Lattice constant a, by material and method

ellisite (Tl3AsS3) (R3m)
- calculated, DFT (PBE): 9.859 Å
- calculated, DFT (r2SCAN): 9.705 Å
- expt.: 9.57 Å (ellisite, synthetic)
- expt.: 9.571 Å (single crystal, single-crystal diffraction)

calcite-type VBO3
- calculated, revPBE+D3: 4.625 Å
- calculated, PBE0: 4.61 Å
- calculated, DFT (LDA): 4.558 Å
- calculated, MS2: 4.633 Å
- calculated, DFT (PBEsol): 4.598 Å
- calculated, rev-vdW-DF2: 4.623 Å
- calculated, hybrid DFT (HSE06): 4.609 Å
- calculated, revPBE: 4.662 Å
- expt.: 4.573 Å (diffraction)

BaMgC2O6 (R-3c)
- calculated, DFT (PBE): 5.056 Å
- expt.: 5.021 Å (single crystal, 293 K, single-crystal X-ray diffraction)

B2 MgAg
- calculated, PBE0: 3.329 Å
- calculated, vdW-DF2: 3.407 Å
- calculated, HSEsol: 3.292 Å
- calculated, DFT (r2SCAN): 3.299 Å
- calculated, DFT (PBE): 3.333 Å
- calculated, DFT (LDA): 3.235 Å
- calculated, DFT (PBEsol): 3.283 Å
- calculated, hybrid DFT (HSE06): 3.329 Å
- expt.: 3.31 Å (β, cP2)
- expt.: 3.305 Å (CsCl type (B2))